{"compound": "NaSnP", "space_group": "P6₃mc", "method": "DFT-r2SCAN", "a [Å]": 3.906, "length of lattice vector c [Å]": 11.62, "experiment": "a = 3.882, c = 11.68 Å (298 K, powder XRD)"}
{"compound": "Au₂AgSn", "space_group": "P6̄m2", "method": "DFT-PBEsol", "a [Å]": 4.215, "length of lattice vector c [Å]": 5.495, "volumetric mass density [g/cm^3]": 12.19, "mean NN distance [Å]": 2.752, "closest atom–atom distance [Å]": 2.710}